First-principles data

PBEsol predicts that aluminum-site tin (Sn_Al) (next to 4 Pt) in Pt3CuAl8 (Cmmm, orthorhombic) (1 out of 16) has an a-axis length of 8.349 Å, a lattice parameter b of 11.81 Å, a c-axis length of 4.176 Å, a mean distance between the dopant and its 4 nearest neighbours of 2.617 Å and a relative change in volume per atom of 1.884 %. PBE predicts that zinc-site indium (In_Zn) in Zn2Al5 (C2/m, monoclinic) (+1.5% equibiaxial strain in (001) ∥ cubic {311}, replacing 1 in every 10) has an a-axis length of 9.590 Å, a lattice parameter b of 2.925 Å, a c-axis length of 8.375 Å, a mean distance between the dopant and its 12 nearest neighbours of 2.962 Å and a relative change in volume per atom of 0.841 %. PBEsol gives a sheet of Ca2CuO2Br2 an a-axis length of 3.817 Å and an out-of-plane distance between the outermost atoms of 5.951 Å. PBEsol gives NiSi2P3 (Imm2, orthorhombic) an a-axis length of 3.499 Å, a lattice parameter b of 11.08 Å, a c-axis length of 5.283 Å, a crystallographic density D_x of 3.369 g/cm^3, a mean nearest-neighbour distance of 2.200 Å and a minimum nearest-neighbour distance of 2.162 Å. Experimentally, NiSi2P3 (Imm2) has a = 3.505, b = 11.071, c = 5.307 Å (X-ray diffraction, on the paper's own axes). LDA gives arsenic-site tellurium (Te_As) (next to 3 Al and 1 Ga) in CuPt-ordered GaAlAs2 (1 out of 14) an a-axis length of 4.010 Å, a c-axis length of 19.68 Å, a mean distance between the dopant and its 4 nearest neighbours of 2.679 Å and a relative change in volume per atom of 2.369 %. PBEsol predicts that nickel-site palladium (Pd_Ni) in NiFe (R-3m, rhombohedral) (1 out of 16) has an a-axis length of 2.485 Å, a c-axis length of 12.28 Å, a mean distance between the dopant and its 12 nearest neighbours of 2.537 Å and a relative change in volume per atom of 1.628 %. PBE predicts that half-Heusler NiMnSb has an a-axis length of 5.910 Å, a crystallographic density D_x of 7.576 g/cm^3, a mean nearest-neighbour distance of 2.559 Å and a minimum nearest-neighbour distance of 2.559 Å. In the lab, it shows a = 5.904 Å (half-Heusler) and a density of 7530 kg/m³ (C1_b half-Heusler). PBEsol predicts that InGaAs2 (P3m1) has an a-axis length of 4.143 Å and a c-axis length of 6.846 Å. PBEsol gives AuCd (R-3m, rhombohedral) an a-axis length of 3.013 Å, a c-axis length of 13.96 Å, a crystallographic density D_x of 14.03 g/cm^3, a mean nearest-neighbour distance of 2.906 Å and an average nearest-neighbor distance around Cd (CN = 12) of 2.960 Å. As measured, AuCd (trigonal, P31m) has a density of 14.02 g/cm³ (298 K, X-ray density, X-ray diffraction). r2SCAN predicts that magnesium-site indium (In_Mg) in MgCu4Sn (F-43m, cubic) (1 out of 4) has an a-axis length of 7.018 Å, a mean distance between the dopant and its 16 nearest neighbours of 2.966 Å and a relative change in volume per atom of 1.208 %. PBE+D3(BJ) gives BiSc3SeTe5 (Cm) an a-axis length of 14.42 Å, a lattice parameter b of 3.914 Å, a c-axis length of 10.03 Å, a crystallographic density D_x of 6.251 g/cm^3, a mean nearest-neighbour distance of 2.809 Å and a cell angle beta (conventional cell) of 95.60 °. LDA gives boron at a substitutional site (B_C) in cubic diamond (C) (1 out of 54) an a-axis length of 3.545 Å, a mean distance between the dopant and its 4 nearest neighbours of 1.574 Å and a relative change in volume per atom of 0.548 %. PBEsol predicts that a (100)-oriented film of TaWO4 (film thickness ca. 10 Å, Miller indices {110} referred to the underlying tetragonal lattice) has an a-axis length of 2.760 Å, a lattice parameter b of 7.047 Å, a mean nearest-neighbour distance of 1.969 Å and an out-of-plane distance between the outermost atoms of 9.807 Å. PBEsol predicts that sodium-site calcium (Ca_Na) in elpasolite Cs2NaLaCl6 (Fm-3m, cubic) (1 out of 4) has an a-axis length of 10.91 Å, a mean distance between the dopant and its 6 nearest neighbours of 2.677 Å and a relative change in volume per atom of 0.101 %. PBE gives Sn2Si3Ge5 (R3m) an a-axis length of 4.136 Å and a c-axis length of 50.74 Å. PBE gives Al substituting for Si in SnSiGe2 (R3m) (1 in 7) an a-axis length of 4.167 Å, a c-axis length of 20.68 Å, a mean distance between the dopant and its 4 nearest neighbours of 2.537 Å and a relative change in volume per atom of 0.300 %. PBE predicts that InBr (Cmcm, orthorhombic) has an a-axis length of 4.629 Å, a lattice parameter b of 12.69 Å and a c-axis length of 4.664 Å. Experimentally, it has a = 4.46, b = 12.39, c = 4.73 Å (diffraction, on the paper's own axes). LDA predicts that Li substituting for Cu in theta-CuGa2 (P4/mmm) (1 in 8) has an a-axis length of 2.772 Å, a c-axis length of 5.748 Å, a mean distance between the dopant and its 12 nearest neighbours of 2.621 Å and a relative change in volume per atom of 0.241 %. PBE gives YScAlN3 (P3m1, trigonal) an a-axis length of 3.207 Å and a c-axis length of 7.771 Å. PBEsol predicts that Tl (Cmcm) has an a-axis length of 3.472 Å, a lattice parameter b of 6.007 Å, a c-axis length of 5.487 Å, a crystallographic density D_x of 11.86 g/cm^3, a mean nearest-neighbour distance of 3.396 Å and an average nearest-neighbor distance around Tl (CN = 12) of 3.433 Å. When Tl (α, hexagonal, P63/mmc) is measured, the density is 11.85 g/cm³ (293 K). PBE gives full-Heusler Co2FeSi an a-axis length of 5.619 Å. In experiments on it, a = 5.64 Å (bulk). PBE+D3(BJ) gives Li4OI2 (I4/mmm, tetragonal) an a-axis length of 4.032 Å, a c-axis length of 14.83 Å, a crystallographic density D_x of 4.100 g/cm^3, a mean nearest-neighbour distance of 2.194 Å and an average interlayer spacing of 7.415 Å. PBEsol predicts that GaAl6N7 (R3m, rhombohedral) has an a-axis length of 3.108 Å and a c-axis length of 53.28 Å. r2SCAN predicts that MgCuO3 (R-3, rhombohedral) has an a-axis length of 4.985 Å, a c-axis length of 13.54 Å, a crystallographic density D_x of 4.645 g/cm^3, a mean nearest-neighbour distance of 1.934 Å and a minimum nearest-neighbour distance of 1.913 Å.